Computed values

Crystal, Symmetry, experiment, Method, Remark, Result
W2ReS6O3, Cmmm, -, PET-OMat-S (machine-learned potential), -, volume 22.8 Å³/atom
aluminium antimonide (AlSb), P4/mmm, AlSb (F-43m): highest zone-centre phonon = 319 cm⁻¹ (infrared reststrahlen reflectivity), DFT (LDA), without LO-TO splitting, highest zone-center phonon frequency 154 cm-1